Calculated properties

LiAgClBr (P4/mmm), +1.2% biaxial strain in the (100) plane by MACE-MPA-0 (machine-learned potential) -> lowest optical phonon at the zone centre (negative if imaginary) -176.1 cm⁻¹
ScGa3N4 (Pm-3m), +1% biaxial strain in the (110) plane by SevenNet-l3i5 (machine-learned potential) -> energy relative to the unstrained cell 2.629 meV/atom, mean in-plane stress, positive in tension 4.022 GPa
orthorhombic intermetallic TaMo5 (Cmmm), +2% biaxial strain in the (001) plane, other dimensions held by DFT (PBE) (remark: doubtful: the average over energy may be far from the value at the Fermi level itself, and can even change the other way) -> density of states within about 0.2 eV of the Fermi level 0.551 states/eV per atom
tetragonal ordered Ba0.5Ca0.5NbO3 (P4/mmm) by DFT (r2SCAN) -> formation energy -3.05 eV per atom
rock salt BaTe by DFT (PBE) -> volume 44.4 Å³ per atom [measured: volume 42.62 Å³/atom (diffraction)]
monoclinic ScInSi2O7 (C2), +3% shear strain between [010] and [001] by DFT (PBE) -> computed smallest direct gap 3.466 eV
monoclinic ordered MoS0.75SeTe0.25 (Cm) by PET-MAD-S 1.6+D3(BJ) (machine-learned potential) (remark: without LO-TO splitting) -> highest zone-center phonon frequency 420 cm⁻¹
α-quartz SiO2, +2% uniaxial strain along [0001] by PET-MAD-S 1.6 (machine-learned potential) -> volume 12.8 Å³ per atom [measured: unstrained SiO2 (P3221): volume 12.54 Å³/atom (diffraction)]
Bi5SbTe9, 2D sheet by DFT (PBEsol) (remark: doubtful) -> hole mass (harmonic mean over directions) 1.093 m_e
orthorhombic ordered Zr0.5Ti0.5O2 (Cmmm), -2.4% biaxial strain in the (100) plane by DFT (PBE) -> energy relative to the unstrained cell 23.17 meV/atom, mean in-plane stress, positive in tension -13.30 GPa
hexagonal yttrium ruthenium silicide YRu3Si2 (P6/mmm), -1% biaxial strain in the (11-20) plane by DFT (LDA) -> density of states within about 0.2 eV of the Fermi level 0.883 states/eV per atom, energy relative to the unstrained cell 3.057 meV/atom, mean in-plane stress, positive in tension -3.493 GPa
monoclinic ordered Hf0.25Zr0.5Ti0.25O2 (Pm), -1.5% biaxial strain in the (001) plane by DFT (PBE) -> volume 20.1 Å³ per atom